[HSE] ordered KAl0.5Ga0.5Se2 (space group P1): mean atomic volume = 31.1 Å^3/atom
[HISS] FePbSn (space group Ima2), ferromagnetically ordered: mean atomic volume = 22.1 Å^3/atom
[GGA-PBEsol] Cu6Hf3TiZr2 (space group Cmm2): mean atomic volume = 16.1 Å^3/atom
[MACE-MPA-0 (machine-learned potential)] CaGa2S4 (space group I422): mean atomic volume = 22.5 Å^3/atom; vs expt.: CaGa2S4 (P21/c): volume = 22.55 Å³/atom (270 K, diffraction)
[r2SCAN+rVV10] Mo2S2Se2Te2W (space group P3m1), P3m1 ordering, 4% unlike pairs: mean atomic volume = 21.9 Å^3/atom
[MS1] Pd6STe5 (space group R32): mean atomic volume = 20.3 Å^3/atom
[r²SCAN] Al5N3As2 (space group I4/mmm): mean atomic volume = 13.0 Å^3/atom
[GGA-PBEsol] FeMnPdPt (space group Imm2): mean atomic volume = 13.5 Å^3/atom
[GGA-PBEsol] Sc2Mn2Ga2C (space group C2/m), at 5 GPa: mean atomic volume = 13.7 Å^3/atom
[GGA-PBEsol] Al3Ru (space group P6_3/mmc), (11-20) plane strained biaxially by -2%: mean atomic volume = 14.8 Å^3/atom
[MS-PBEl] Ag6GeO8S (space group I4_1/amd), (001) plane strained biaxially by +0.5%: mean atomic volume = 14.4 Å^3/atom; vs expt.: unstrained Ag6GeO8S (I41/amd): volume = 14.42 Å³/atom (diffraction)
[GFN1-xTB (tight binding)] Ge11Si (space group C222): mean atomic volume = 24.2 Å^3/atom